Calculated properties

According to HSE06+D3, tetragonal GeBr₄ (I4̄2m, No. 121) (pressure: 6 GPa) has an average volume per atom of 26 Å3/atom. When GeBr4 (P21/c) at ambient pressure is measured, the volume is 34.68 Å³/atom (93 K, diffraction). At the PET-MAD-S 1.6 (machine-learned potential) level, tetragonal AlCd₄Hf₅ (P4/mmm, No. 123) (ε_biax = +1.5% in the (001) plane) shows an average volume per atom of 20 Å3/atom.